Crystal & Space group & System & Method & Computed band gap [eV] & experiment \\
\hline
AgNiSn & P4/nmm, tetragonal & - & HSE06 & 0.0 & - \\
AlB2N3 & P3m1, trigonal & under 2.5 GPa pressure & MN12-SX & 4.6 & - \\
IrRhZnAl & F-43m, cubic & (110) plane strained biaxially by -1.6% & HSEsol+SOC & 0.0 & - \\
CaRu2S5O & Cm, monoclinic & - & HSE12 & 0.0 & - \\
Zn2SiGeSe6 & R3, rhombohedral & uniaxial strain ε = +1.5% along [0001] & r2SCAN+rVV10 & 0.6 & - \\
TaNbAl4 & F-43m, cubic & same cell size and shape as ZrNbAl4 & WC & 0.0 & - \\
Ti4Ru & R-3m, rhombohedral & - & HISS & 0.0 & - \\
CdZn3Se4 & Amm2, orthorhombic & - & PBEsol & 1.0 & CdZn3Se4 (alloy, F-43m): band gap 2.46 eV (film, 15 K, photoluminescence) \\